DFT results

crystal	symmetry	case	functional	result	experimental value
ordered In₀.₅Al₀.₅N	I4̄2d, tetragonal	-	DFT-r2SCAN	length of lattice vector a 4.707 Å; unit-cell parameter c 9.183 Å	-
CaMoO₄	-	(001)-oriented slab, thickness ≈ 8 Å	DFT-PBEsol	length of lattice vector a 5.210 Å; average nearest-neighbour interatomic distance 1.872 Å; height difference Δz between the highest and lowest atoms 7.480 Å	-
KLiTa₂O₆	Pmm2, orthorhombic	-	DFT-PBEsol	length of lattice vector a 3.971 Å; lattice constant b 7.938 Å; unit-cell parameter c 3.985 Å	-
ordered SnS₁.₂₅Se₀.₇₅	P3m1, trigonal	Ta_Sn (site 2 of 4), with 8.33% tantalum	PBE+D3(BJ)	length of lattice vector a 3.727 Å; unit-cell parameter c 23.61 Å; average distance from the dopant site to its 6 nearest neighbors 2.484 Å; volume change per atom -0.273 %	-
Fe₃CoNi₃	Imm2, orthorhombic	-	DFT-PBEsol	length of lattice vector a 2.463 Å; lattice constant b 3.478 Å; unit-cell parameter c 17.57 Å; calculated density 8.884 g cm⁻³; average nearest-neighbour interatomic distance 2.458 Å; minimum distance between any two atoms 2.447 Å	-
Sr₂ZrRuO₆	I4/m, tetragonal	-	DFT-PBEsol	length of lattice vector a 5.636 Å; unit-cell parameter c 8.075 Å; calculated density 6.003 g cm⁻³; average nearest-neighbour interatomic distance 2.111 Å; mean interatomic distance between strontium and its 12 nearest neighbouring atoms 2.837 Å	-
ordered KBa₁.₅Sr₁.₅	R3m, rhombohedral	-	DFT-PBE	length of lattice vector a 7.074 Å; unit-cell parameter c 34.65 Å; calculated density 2.498 g cm⁻³; average nearest-neighbour interatomic distance 4.301 Å; mean interatomic distance between strontium and its 8 nearest neighbouring atoms 4.326 Å	-
MoP2	P63/mmc	-	DFT-PBE	length of lattice vector a 3.364 Å; unit-cell parameter c 10.14 Å	-
ZrSiC₂	R3m, rhombohedral	-	DFT-PBE	length of lattice vector a 3.315 Å; unit-cell parameter c 16.96 Å; calculated density 4.424 g cm⁻³; average nearest-neighbour interatomic distance 1.984 Å; minimum distance between any two atoms 1.908 Å	-
Ge₂SiC	P3m1, trigonal	Mg_Si, substituted fraction x = 1/9	DFT-PBEsol	length of lattice vector a 3.492 Å; unit-cell parameter c 6.135 Å; mean dopant–nearest-neighbour distance 2.024 Å; volume change per atom -0.645 %	-
Ga₃TeS₂	-	isolated sheet	DFT-PBE	length of lattice vector a 3.821 Å; lattice constant b 10.01 Å; average nearest-neighbour interatomic distance 2.426 Å; height difference Δz between the highest and lowest atoms 5.369 Å; mean interatomic distance between sulfur and its 3 nearest neighbouring atoms 2.396 Å	-
Sc3In2N5	C2/m	C substituting for N (site 1 of 3), 6.67% C	DFT-PBEsol	length of lattice vector a 10.56 Å; lattice constant b 3.235 Å; unit-cell parameter c 7.882 Å; average distance from the dopant site to its 6 nearest neighbors 2.271 Å; volume change per atom 0.751 %	-
hexagonal La₂O₃	-	Zr_La, substituted fraction x = 1/12	DFT-r2SCAN	length of lattice vector a 3.903 Å; unit-cell parameter c 6.049 Å; average distance from the dopant site to its 7 nearest neighbors 2.271 Å; volume change per atom -2.554 %	-
ordered In₀.₅Al₀.₅Sb	R3m, rhombohedral	Ge_Al, substituted fraction x = 1/7	DFT-PBEsol	length of lattice vector a 4.502 Å; unit-cell parameter c 21.99 Å; average distance from the dopant site to its 4 nearest neighbors 2.739 Å; volume change per atom 1.089 %	-
In₃GaTeSe₃	P3m1, trigonal	Sb_Te, substituted fraction x = 1/4	PBE+D3(BJ)	length of lattice vector a 4.001 Å; unit-cell parameter c 16.91 Å; average distance from the dopant site to its 3 nearest neighbors 2.840 Å; volume change per atom -1.020 %	-
LiCuO	C2/m, monoclinic	-	DFT-PBE	length of lattice vector a 6.019 Å; lattice constant b 5.993 Å; unit-cell parameter c 8.472 Å	-
Zr₃VC₄	Pm3̄m, cubic	-	DFT-PBEsol	length of lattice vector a 4.557 Å	-
In₃Sn₂	C2/m, monoclinic	-	DFT-PBE	length of lattice vector a 17.54 Å; lattice constant b 4.694 Å; unit-cell parameter c 3.416 Å; calculated density 6.964 g cm⁻³; average nearest-neighbour interatomic distance 3.330 Å; cell angle beta (conventional cell) 99.43 degrees	-
Sr₃GaN₃	P6₃/m, hexagonal	-	DFT-PBEsol	length of lattice vector a 7.518 Å; unit-cell parameter c 5.371 Å; calculated density 4.732 g cm⁻³; average nearest-neighbour interatomic distance 2.176 Å; minimum distance between any two atoms 1.907 Å	a = 7.584, c = 5.41 Å (235 K, X-ray diffraction), density = 4.616 g/cm³ (hexagonal, 235 K, calculated from X-ray cell)
SnSTe	P3m1, trigonal	Ga_Sn (site 2 of 4), with 25% gallium	r²SCAN+D3(BJ)	length of lattice vector a 3.795 Å; unit-cell parameter c 26.26 Å; average distance from the dopant site to its 6 nearest neighbors 2.888 Å; volume change per atom -0.965 %	-
CoCuAl₃	P3m1, trigonal	Au_Cu, substituted fraction x = 1/6	DFT-PBEsol	length of lattice vector a 4.052 Å; unit-cell parameter c 4.941 Å; average distance from the dopant site to its 11 nearest neighbors 2.645 Å; volume change per atom 1.570 %	-
Cs₂SeBr₆	Fm3̄m, cubic	-	DFT-r2SCAN	length of lattice vector a 10.87 Å; calculated density 4.259 g cm⁻³; average nearest-neighbour interatomic distance 2.873 Å; minimum distance between any two atoms 2.595 Å	-
ordered Ge₀.₅Si₀.₅P	Cm, monoclinic	-	PBE+D3(BJ)	length of lattice vector a 14.75 Å; lattice constant b 3.589 Å; unit-cell parameter c 8.970 Å; calculated density 3.471 g cm⁻³; average nearest-neighbour interatomic distance 2.305 Å; cell angle beta (conventional cell) 100.6 degrees	-
Zr₄CN₃	Cmmm, orthorhombic	-	DFT-PBE	length of lattice vector a 6.536 Å; lattice constant b 9.259 Å; unit-cell parameter c 3.268 Å	-
CdIn₄As₄S	R3m, rhombohedral	-	DFT-PBE	length of lattice vector a 4.349 Å; unit-cell parameter c 53.08 Å; calculated density 5.177 g cm⁻³; average nearest-neighbour interatomic distance 2.633 Å; minimum distance between any two atoms 2.541 Å	-
6H-PbI₂	P3m1, trigonal	-	PBE+D3(BJ)	length of lattice vector a 4.555 Å; unit-cell parameter c 20.99 Å; calculated density 6.088 g cm⁻³; average nearest-neighbour interatomic distance 3.239 Å; mean layer spacing 6.998 Å	a = 4.557 Å (10-layer polytype, X-ray diffraction); PbI2 (hexagonal, P-3m1): density = 6160 kg/m³ (298 K)
In₂S₃	R3̄c, rhombohedral	-	DFT-PBEsol	length of lattice vector a 6.568 Å; unit-cell parameter c 17.59 Å; calculated density 4.939 g cm⁻³; average nearest-neighbour interatomic distance 2.556 Å; minimum distance between any two atoms 2.556 Å	a = 6.561, c = 17.57 Å (diffraction); In2S3 (β, I41/amd): density = 4.63 g/cm³ (300 K)
Ti₃CoNi₄Si₄	Pm, monoclinic	-	DFT-PBEsol	length of lattice vector a 5.906 Å; lattice constant b 3.602 Å; unit-cell parameter c 6.947 Å	-
ordered Ge₀.₅Si₀.₅O₂	Cmmm, orthorhombic	-	DFT-r2SCAN	length of lattice vector a 6.045 Å; lattice constant b 6.111 Å; unit-cell parameter c 2.770 Å	-
tetragonal B2Te5	I4/m	zinc-for-boron substitution, 1 of 8 replaced	DFT-PBE	length of lattice vector a 7.924 Å; unit-cell parameter c 6.298 Å; average distance from the dopant site to its 4 nearest neighbors 2.626 Å; volume change per atom 0.560 %	-
Cd₃Hg₃S₂Se₄	P3m1, trigonal	Br_Se (site 2 of 4), substituted fraction x = 1/12	DFT-r2SCAN	length of lattice vector a 4.320 Å; average distance from the dopant site to its 4 nearest neighbors 3.011 Å; volume change per atom 1.553 %	-
MoSeTe	P3̄m1, trigonal	S_Se, substituted fraction x = 1/8	PBE+D3(BJ)	length of lattice vector a 3.377 Å; unit-cell parameter c 13.20 Å; average distance from the dopant site to its 3 nearest neighbors 2.415 Å; volume change per atom -0.691 %	-